{"compound": "cristobalite-type BPO4", "space_group": "I-4", "method": "LDA", "volume [Å³/atom]": 10.2, "lab value": "volume 10.38 Å³/atom (diffraction)"}